Calculated properties

When Ba3AsPO8 (No. 160) (+4.5% uniaxial strain parallel to [0001]) is calculated with HSE06@PBE, the theoretical lowest direct band-gap energy E_dir is 6.398 eV.

When Sn2GeSiO8 (Cmm2) is calculated with PBE, the K_0 is 194 GPa.

When YSc2InN4 (No. 10) is calculated with PET-MAD-S 1.6 (machine-learned potential), the modulus of rigidity (Hill average) is 120.6 GPa, the Young's modulus E in the Hill approximation is 294.7 GPa, the Voigt-Reuss-Hill Poisson ratio ν_VRH is 0.222, the v_L (polycrystal) is 7.624 km/s, the polycrystalline transverse sound velocity is 4.559 km/s and the Θ_D (elastic) is 647.0 K.

When wurtzite SiGe (P63mc) (+1.6% biaxial strain in the (10-10) plane) is calculated with Tersoff (force field), the V/N is 22 Å^3/atom.

When GaKO2 (P63/mmc) is calculated with SevenNet-0 (machine-learned potential) (remark: without LO-TO splitting), the ω_max(Γ) is 551 cm⁻¹.

When ZrCl4 (No. 13) (-2.4% (010) biaxial strain) is calculated with PBE+D3(BJ), the lattice parameter a is 6.173 Å, the b-axis lattice constant is 7.559 Å, the lattice parameter c is 6.059 Å, the calculated density is 2.889 g/cm3, the ⟨d_NN⟩ is 2.388 Å and the min. Zr–1NN distance is 2.323 Å. As measured, ZrCl4 (P2/c) has a = 6.361, b = 7.407, c = 6.256 Å (X-ray diffraction, on the paper's own axes). As measured, unstrained ZrCl4 (P2/c) has a density of 2.8 g/cm³ (specific gravity).

When InAgO (P4/mmm) is calculated with r2SCAN+rVV10, the elastic stiffness constant C44 is 5.97 GPa.

We ran WC on Hf3Cu4Ga2 (No. 189) and found that its density of states N(E) averaged over approximately E_F ± 0.2 eV is 0.503 states/eV per atom.

When SrReH9 (No. 194) is calculated with PBEsol, the conduction-band effective mass is 1.46 m₀.

We ran PET-OMat-S (machine-learned potential) on HfZrN2 (P4/mmm) (on the lattice of HfTiN2) and found that its frequency of the lowest Γ-point optical mode (negative values denote imaginary frequencies) is 183.6 cm⁻¹.

When Sn3C (No. 160) is calculated with optB86b-vdW, the density of states at the Fermi level is 0.411 states/eV per atom and the average electron speed at the Fermi level is 9.224 10⁵ m/s.

We ran PBEsol on PdCoOTe (No. 160) (in the PdCoOSe lattice) and found that its total magnetic moment per atom is 0.4 μB/atom.

When Sn2Ge3SSe4 (No. 8) (-1% (001) biaxial strain) is calculated with r²SCAN, the V/N is 25 Å^3/atom.

We ran SevenNet-0 (machine-learned potential) on SnS2 (Fd-3m) and found that its frequency of the lowest Γ-point optical mode (negative values denote imaginary frequencies) is 45.10 cm⁻¹.

We ran PET-OMat-S (machine-learned potential) on MnFePt6 (No. 225) and found that its formation energy from the elements is -0.3 eV atom⁻¹.

When MgAs2O6 (No. 136) is calculated with MACE-MPA-0 (machine-learned potential), the modulus of rigidity (Hill average) is 111.8 GPa, the Young's modulus E in the Hill approximation is 276.5 GPa, the elastic stiffness constant C11 is 245.7 GPa, the elastic stiffness constant C12 is 119.0 GPa, the elastic stiffness constant C13 is 119.1 GPa and the elastic stiffness constant C33 is 401.9 GPa.

When Sn5C3Ge2 (No. 44) is calculated with PET-OMat-S (machine-learned potential), the V/N is 21 Å^3/atom.

When cubic ZrN is calculated with revPBE, the density of states N(E) averaged over approximately E_F ± 0.2 eV is 0.343 states/eV per atom, the average electron speed at the Fermi level is 9.964 10⁵ m/s, the modulus of rigidity (Hill average) is 148.1 GPa, the Young's modulus E in the Hill approximation is 369.1 GPa, the elastic stiffness constant C11 is 512.6 GPa and the elastic stiffness constant C12 is 107.0 GPa. Experiment gives ZrN (Fm-3m) a shear modulus of 160 GPa, a Young's modulus of 510 GPa (fcc), a C11 of 471 GPa (rock salt) and a C12 of 88 GPa (295 K, neutron scattering).

When W3Mo3PtAg (Pmmm) is calculated with EAM (force field), the V/N is 17 Å^3/atom.

When SnGe2SiO8 (No. 12) is calculated with rigid-ion Morse (force field), the K_0 is 267 GPa.

When Ga2InAlP4 (No. 156) is calculated with PBEsol, the formation energy from the elements is -0.4 eV atom⁻¹.

When Sr3Hf2SnO9 (No. 164) (-1.6% (0001) biaxial strain) is calculated with PET-OMAD-S (machine-learned potential), the strain energy per atom is 6.385 meV/atom and the half-trace of the in-plane stress tensor (compression negative) is -4.726 GPa.

We ran r²SCAN on ZrMoSiGe (Pmmm) and found that its lattice parameter a is 3.535 Å, its b-axis lattice constant is 4.000 Å, its lattice parameter c is 4.689 Å, its calculated density is 7.210 g/cm3, its ⟨d_NN⟩ is 2.669 Å and its min. Mo–1NN distance is 2.669 Å.

We ran r²SCAN on SrCdO2 (No. 166) (remark: doubtful: it includes the strain energy of another functional's geometry) and found that its formation energy from the elements is -2.1 eV atom⁻¹.